Computed values

SevenNet-l3i5 (machine-learned potential) gives monoclinic V2GaO6 in C2/m, No. 12 (remark: without LO-TO splitting) a top zone-centre optical mode of 777 1/cm.

DFT-PBEsol predicts that tetragonal Ti2Co in I4/mmm, No. 139 has an a-axis length of 2.953 Å, a c lattice constant of 9.454 Å, a crystal density of 6.231 g cm⁻³, an avg. NN distance r_NN of 2.555 Å, a shortest Ti nearest-neighbour distance of 2.555 Å and a longest Ti–neighbour distance in the first coordination sphere of 3.255 Å.

DFT-HSE06 predicts that KNi2Te2 in I4/mmm (remark: doubtful: it relaxed to a cell whose proportions differ from the given one's by over 8%) has a DOS within ~0.2 eV of E_F of 0.583 states/eV per atom.

DFT-HSE06 predicts that tetragonal YNbSe4 in I4_1/a, No. 88 has a theoretical bandgap energy of 1.16 eV.

DFT-PBEsol gives Co2Pt in Cmcm (-2.4% uniaxial strain along [100]) a strain energy of 5.546 meV/atom and a uniaxial tensile stress (negative in compression) of -6.088 GPa.

DFT-r2SCAN predicts that rhombohedral SrSnHf2O6 in R3, No. 146 (remark: doubtful) has an electron band mass of 1.23 m_e.

OFR2 gives TaMo2Si2C5 in P3m1 a DOS within ~0.2 eV of E_F of 0.469 states/eV per atom.

DFT-PBEsol gives orthorhombic strontium pyrovanadate (Sr2V2O7) in Cmcm, No. 63 a cell volume per atom of 11.8 Å³/atom. Experimentally, Sr2V2O7 (P41) has a volume of 14.50 Å³/atom (diffraction).

EAM (force field) gives monoclinic Fe2Pt3Pd2 in C2/m, No. 12 a bulk modulus B_0 of 239 GPa.

DFT-PBEsol gives tetragonal USeAs in P4/nmm, No. 129 a crystal density of 10.38 g cm⁻³, an avg. NN distance r_NN of 2.829 Å, an a-axis length of 3.918 Å, a c lattice constant of 8.169 Å and a mean Se-site bond distance (CN = 5) of 2.876 Å. In the lab, it shows a density of 9.831 g/cm³ (PbFCl type, X-ray diffraction) and a = 3.962, c = 8.422 Å (ZrSiS type).

r²SCAN+rVV10 gives triclinic HfTiMo2O10 in P-1, No. 2 (uniaxial strain ∥ [001]: +0.8%) a cell volume per atom of 14.5 Å³/atom.

r²SCAN+D3(BJ) predicts that triclinic C10H12O8 in P-1, No. 2 (P = 1.5 GPa) (remark: without LO-TO splitting) has a top zone-centre optical mode of 3230 1/cm.

DFT-r2SCAN predicts that tetragonal LaVSe4 in I4_1/a, No. 88 has an E_f of -1.23 eV/atom.

DFT-r2SCAN gives hexagonal Pd6In2BiSb in P-6m2, No. 187 a DOS within ~0.2 eV of E_F of 0.494 states/eV per atom.

DFT-PBEsol gives orthorhombic Pd5Ni4 in Immm, No. 71 a net magnetic moment μ of 0.50 μB/atom.

DFT-r2SCAN predicts that Sr3Mg2Sb4 in C2/m has a cell volume per atom of 32.2 Å³/atom.